Compound & Symmetry & Case & Theory & Result & measured \\
\hline
Dy5Se7 & #12 & - & r²SCAN & bulk resistivity at room temperature 89 micro-ohm cm & - \\
AlGaO3 & #33 & - & r²SCAN+rVV10 & hydrostatic piezoelectric strain constant 0.8 pC/N; lowest principal piezoelectric d coefficient (E ∥ polar axis) -1.5 pC/N; max. piezoelectric shear coefficient d_shear 5.2 pC/N; k²_max (thickness-shear mode) 1.6 % & - \\
CuGePS & #160 & - & HSE & theoretical band-gap energy 0.6 eV & - \\
ordered Mg0.5Zn0.5Te & #122 & (100)-oriented surface & r²SCAN+rVV10 & surface energy σ 0.6 J/m^2 & - \\
Ni6P7O24 & #11 & - & r²SCAN+U & formation energy from the elements -2.1 eV per atom & - \\
CdAg2SiTeSe3 & #8 & - & r²SCANh & volume per atom 27 Å^3/atom & - \\
NaSbS2 & C2/m & - & r²SCAN+rVV10 & theoretical minimum direct energy gap 0.52 eV & NaSbS2 (alloy, Fm-3m): smallest direct gap = 2.0 eV (film, optical absorption) \\
Fe5Mn3 & #65 & - & r²SCAN, with independent particles & imaginary refractive index k of the film at 193 nm 1.68; Re(ñ) of the film at 193 nm 1.13 & - \\
AlInAg2Se4 & #82 & - & r²SCAN & lattice thermal conductivity along the a axis at 300 K from the Boltzmann transport equation with r2SCAN 0.68 W/mK; κ_lat,b (300 K, BTE, r2SCAN) 0.68 W/mK; c-axis lattice thermal conductivity at 300 K from the Boltzmann transport equation with r2SCAN 0.59 W/mK; Λ50 at 300 K (phonon BTE, r2SCAN) 18.1 nm; isotopically pure average lattice thermal conductivity at 300 K (r2SCAN, BTE) 0.65 W/mK; four-phonon scattering rate of heat-carrying phonons normalized to their total rate at 300 K (Boltzmann equation, r2SCAN functional) 37.2 % & - \\
Zr2InS4 & #10 & - & r²SCAN & polarised reflectance contrast ΔR at 633 nm 5 points; mean interband contribution to Im ε between 800 and 2500 nm 1.7; mean absorption cross section per unit volume of a small sphere in water at wavelengths from 700 to 1350 nm 8.7 μm² per μm³; mean absorption cross section per unit volume of a small sphere in water at wavelengths from 400 to 700 nm 9.7 μm² per μm³ & - \\
Zr2CBi & #194 & - & r²SCAN & net magnetization 0.0 μB/atom & - \\
InCu2BSe4 & #82 & - & r²SCAN+rVV10, without spin-orbit coupling, averaged at 300 K, over all directions & mean hole effective mass mh* 1.00 m0 & - \\